DFT results

- rhombohedral Ir1 Rh4 (No. 166), (10-11) facet, film 6.9 angstroms in thickness: HSE06 electronic DOS in a window of about ±0.2 eV centered on the Fermi energy 0.938 states/eV per atom
- orthorhombic Cu2 Rh5 (No. 71): HSE06 calculated electronic band gap 0.00 eV
- monoclinic Al2 As7 Ga6 Sb1 (No. 8): HSE06 E_f -0.46 eV/atom
- cubic Ba1 Bi1 Hg1 Na1 (No. 216): PBEsol+D3(BJ) (remark: doubtful) average electron effective mass 0.44 m₀
- cubic barium disilicide (No. 212), gold replacing silicon, on 1 of 16 sublattice sites: HSE06 (remark: doubtful: it includes the strain energy of another functional's geometry) ΔE_sub -0.67 eV
- orthorhombic Ba1 Cl1 O3 V1 (No. 62), fluorine replacing oxygen (2-fold site), on 1 of 24 sublattice sites: HSE06 unit-cell parameter a 10.56 Å, lattice constant b 5.259 Å, unit-cell edge length c 7.445 Å, ⟨dNN⟩ at the dopant site 1.761 Å, change in average atomic volume 0.179 %
- tetragonal Ag2 Au2 La1 (No. 139): PET-OMAD-S (machine-learned potential) V/N 21.4 A^3/atom
- monoclinic Hf2 S5 Se1 V1 (No. 8): r2SCAN+rVV10 maximum local spin moment 1.179 μ_B, enthalpy of mixing ΔH_mix from the P-31m end members VHf2Se6 and VHf2S6 -1.067 meV/atom
- tetragonal Nb1 Pt1 Rh2 (No. 123): optB86b-vdW electronic DOS in a window of about ±0.4 eV centered on the Fermi energy 0.595 states/eV per atom
- hexagonal In1 Pd1 Pt1 Y1 (No. 186): vdW-DF3-opt1 electronic DOS in a window of about ±0.4 eV centered on the Fermi energy 0.532 states/eV per atom
- Co5 Fe6 Ni1, (10-10)-oriented film, approximately 10 Å thick, {211} in cubic notation, with platinum replacing the outermost iron: BEEF-vdW electron work function 5.05 eV
- monoclinic Co1 Cu5 Ni4 (No. 12), (100) facet, film 18.6 angstroms in thickness: MACE-MPA-0 (machine-learned potential) surface formation energy 1.90 J m⁻²
- orthorhombic Na2 S6 Sn2 Zn1 (No. 43), lithium replacing sodium, on 1 of 8 sublattice sites: HSE06 unit-cell parameter a 13.00 Å, lattice constant b 23.93 Å, unit-cell edge length c 7.316 Å, average distance from the impurity site to the 4 nearest atoms 2.670 Å, change in average atomic volume -1.136 %
- Ca3TeO6 (P21/c), Cd substituting for Ca (6-fold site), 1 in 12: PBEsol calculated widest band gap in the vicinity of the Fermi level 3.030 eV, calculated HOMO-LUMO gap 3.030 eV
- tetragonal cesium hydrosulfide (No. 87), (101) facet, film 18.0 angstroms in thickness: AM05 electron affinity 0.47 eV
- tetragonal Fe1 Ta3 W2 (No. 123), neutral vacancy on the tungsten sublattice, calculated in a cell of 24 atoms: vdW-DF-cx electronic DOS in a window of about ±0.4 eV centered on the Fermi energy 0.779 states/eV per atom, near-EF spin polarization 9.63 %, cell spin magnetic moment 2.362 μ_B, maximum local spin moment 1.015 μ_B
- monoclinic Ge1 S1 Se1 (No. 14): PET-OMat-S+D3(BJ) (machine-learned potential) lowest optical-branch frequency at the BZ center (negative for an imaginary mode) 50.93 1/cm
- rhombohedral Bi3 Cs4 Na4 Sb1 Tl4 (No. 160): PET-MAD-S 1.6 (machine-learned potential) θD from the mean sound velocity 109.0 K
- tetragonal Ca1 Ge2 Rh2 (No. 139), neutral vacancy on the germanium sublattice, 25-atom cell, μi = μi(pure element): HSE06 (remark: doubtful: it includes the strain energy of another functional's geometry) ΔEf 3.24 eV
- orthorhombic Ag1 Al2 Cu1 Ti2 (No. 38), neutral vacancy on the silver sublattice (12-fold site), calculated in a cell of 36 atoms: r2SCAN electronic DOS in a window of about ±0.4 eV centered on the Fermi energy 0.533 states/eV per atom, near-EF spin polarization -1.76 %, cell spin magnetic moment 16.63 μ_B, maximum local spin moment 1.323 μ_B
- tetragonal Cu1 Hf4 Si1 (No. 124), niobium replacing hafnium, on 1 of 16 sublattice sites: r2SCAN+D3(BJ) electronic DOS in a window of about ±0.4 eV centered on the Fermi energy 0.847 states/eV per atom
- KGaSe2 (C2/c), (001) surface, 5.4 Å film: HISS E_vac − E_VBM 6.16 eV
- monoclinic zirconia: HISS calculated widest band gap in the vicinity of the Fermi level 6.153 eV, calculated HOMO-LUMO gap 6.153 eV; vs experimental value: band gap 5.5 eV
- anatase hafnium oxide, (110) facet, film 5.6 angstroms in thickness: PBEsol electron affinity 2.85 eV; vs experimental value: HfO2 (phase not stated): electron affinity 2.7 eV
- rhombohedral Al3 In4 P7 (No. 160), neutral vacancy on the indium sublattice (site 4 of 4), calculated in a cell of 42 atoms: r2SCAN+D4 maximum local spin moment 0.462 μ_B
- tetragonal Co1 Ru4 Ta2 Ti3 (No. 99), neutral titanium-on-tantalum antisite defect (site 1 of 2), calculated in a cell of 40 atoms: HSE12s electronic DOS in a window of about ±0.4 eV centered on the Fermi energy 0.526 states/eV per atom
- rhombohedral B2 P1 Sb1 (No. 160), (11-20) facet, film 6.9 angstroms in thickness: TM electron affinity 4.71 eV
- tetragonal Co1 Ni2 Pt1 (No. 119), (100) facet, film 3.6 angstroms in thickness: PBEsol electronic DOS in a window of about ±0.2 eV centered on the Fermi energy 1.482 states/eV per atom, near-EF spin polarization -74.33 %, maximum local spin moment 2.006 μ_B
- monoclinic F4 Li1 Mn1 (No. 14), (110) facet, film 8.5 angstroms in thickness: LDA+U net magnetization 0.67 μ_B/atom
- tetragonal Li1 Na1 Rb2 Te2 (No. 115), antimony replacing tellurium, on 1 of 8 sublattice sites: DD-RSH-CAM (remark: doubtful) calculated widest band gap in the vicinity of the Fermi level 1.477 eV
- hexagonal La5 Pb3 S1 (No. 193): LDA electronic DOS in a window of about ±0.4 eV centered on the Fermi energy 0.693 states/eV per atom
- Hf8CN7 (P2/m), neutral N vacancy (site 4 of 5), 32-atom cell: PBEsol electronic DOS in a window of about ±0.4 eV centered on the Fermi energy 0.254 states/eV per atom